| Compound | Symmetry | measured | Functional | Remark | Result |
|---|---|---|---|---|---|
| La2Bi3Te3I9 | P31m | - | HSE06+D3 | - | theoretical min. direct gap 2.03 eV; calculated density 6.04 g/cm³; energy relative to competing phases 63 meV per atom |
| B2 K1 Na1 O4 | R32, No. 155 | - | HSE06 | - | theoretical min. direct gap 5.84 eV |
| dolomite-type barium titanium borate | - | - | HSE06 | - | theoretical min. direct gap 4.37 eV; calculated density 4.16 g/cm³; energy relative to competing phases 1 meV per atom |
| Ni1 P4 Si3 | P$\bar{4}$3m, No. 215 | - | HSE06 | - | theoretical min. direct gap 1.26 eV |
| CsRb(OCN)2 | Pma2 | - | HSE06 | - | theoretical min. direct gap 6.10 eV; theoretical E$_{g}$^SOC 6.10 eV |
| Hf1 O6 Pb2 Ti1 | P4mm, No. 99 | - | HSE06 | - | theoretical min. direct gap 3.90 eV |
| Br1 Cl1 Cs2 F2 | Cmcm, No. 63 | - | HSE06 | - | theoretical min. direct gap 4.37 eV |
| Pr3Ga5O12 | Ia-3d | - | HSE06 | 4f levels left out | theoretical min. direct gap 4.86 eV; theoretical E$_{g}$^SOC 4.85 eV |
| LiAlF$_{4}$ (lithium aluminum tetrafluoride) | I$\bar{4}$m2, No. 119 | - | r2SCAN | - | theoretical min. direct gap 8.86 eV |
| TlF (thallium monofluoride) | P4/nmm, No. 129 | - | HSE06 | - | theoretical min. direct gap 3.81 eV |
| herzenbergite (stannous sulfide) | - | smallest direct gap = 1.3 eV (orthorhombic) | HSE06 | - | theoretical min. direct gap 1.38 eV |
| TlCl (thallium monochloride) | Pm$\bar{3}$m, No. 221 | smallest direct gap = 3.41 eV (CsCl structure, 4.2 K, X6+ to X6-) | HSE06 | - | theoretical min. direct gap 2.85 eV |
| cubic Ag2O | Pn-3m | band gap = 1.4 eV, density = 7.14 g/cm³ (cubic, 289.65 K) | HSE06 | - | theoretical min. direct gap 1.11 eV; calculated density 7.00 g/cm³; energy relative to competing phases -60 meV per atom |
| Al1 As1 O6 Sr2 | Fm$\bar{3}$m, No. 225 | - | HSE06 | - | theoretical min. direct gap 3.45 eV; calculated density 5.81 g/cm³; energy relative to competing phases 140 meV per atom |
| Mg6SbPN2 | P4/mmm | - | HSE06 | - | theoretical min. direct gap 1.93 eV; theoretical E$_{g}$^SOC 1.76 eV; energy relative to competing phases 14 meV per atom |
| Al1 In1 O4 Si1 | P6$_{3}$, No. 173 | - | HSE06 | - | theoretical min. direct gap 4.43 eV |
| Ta2O5 | C2/m | Ta2O5 (Amm2): band gap = 4.0 eV (powder, diffuse reflectance) | r2SCAN | - | theoretical min. direct gap 3.62 eV |
| Ge1 I4 Sn1 | P2$_{1}$/m, No. 11 | - | HSE06 | - | theoretical min. direct gap 1.89 eV; theoretical E$_{g}$^SOC 1.61 eV |
| two-layer pseudowollastonite (monocalcium silicate) | C2/c, No. 15 | density = 2.9 g/cm³ (pseudowollastonite) | HSE06 | - | theoretical min. direct gap 6.57 eV; calculated density 2.90 g/cm³; energy relative to competing phases 20 meV per atom |
| Ca2 O4 Ti1 | I4/mmm, No. 139 | - | HSE06 | - | theoretical min. direct gap 3.82 eV; calculated density 3.70 g/cm³; energy relative to competing phases 68 meV per atom |
| Br3 Ga1 Sn1 | R$\bar{3}$, No. 148 | - | HSE06 | - | theoretical min. direct gap 2.47 eV |
| Ag1 As1 Mo1 O6 | Pna2$_{1}$, No. 33 | - | HSE06 | - | theoretical min. direct gap 3.34 eV |
| Ba(N3)2 | C2/m | Ba(N3)2 (P21/m): density = 3.22 g/cm³ | HSE06 | - | theoretical min. direct gap 3.82 eV; calculated density 2.89 g/cm³; energy relative to competing phases 129 meV per atom |
| BeWN2 | R3m | - | r2SCAN | - | theoretical min. direct gap 1.49 eV |
| C15 K1 N15 Pt7 | C2, No. 5 | - | HSE06 | - | theoretical min. direct gap 4.19 eV |
| Al2 P2 Sr1 | P6$_{3}$/mmc, No. 194 | - | HSE06 | - | theoretical min. direct gap 2.07 eV |
| Ag2InGaS4 | I-4 | - | HSE06 | - | theoretical min. direct gap 1.83 eV |
| Ca1 Li1 N2 Sc1 | Cmc2$_{1}$, No. 36 | - | r2SCAN+rVV10 | - | theoretical min. direct gap 2.73 eV |
| Bi1 Cs1 O2 | C2/c, No. 15 | - | HSE06 | - | theoretical min. direct gap 3.44 eV; calculated density 6.13 g/cm³; energy relative to competing phases -21 meV per atom |
| InSeI (indium selenide iodide) | Pnma, No. 62 | InSeI (tetragonal, I41/a): density = 4.69 g/cm³ (experimental density, not X-ray) | HSE06+D3 | - | theoretical min. direct gap 1.59 eV; calculated density 5.41 g/cm³; energy relative to competing phases 18 meV per atom |
| Ac1 Cs2 I1 O6 | Fm$\bar{3}$m, No. 225 | - | HSE06 | - | theoretical min. direct gap 4.42 eV; calculated density 6.95 g/cm³; energy relative to competing phases -19 meV per atom |
| Bi2 Hg1 Pb1 Te4 | R$\bar{3}$m, No. 166 | - | r2SCAN+rVV10 | - | theoretical min. direct gap 0.44 eV |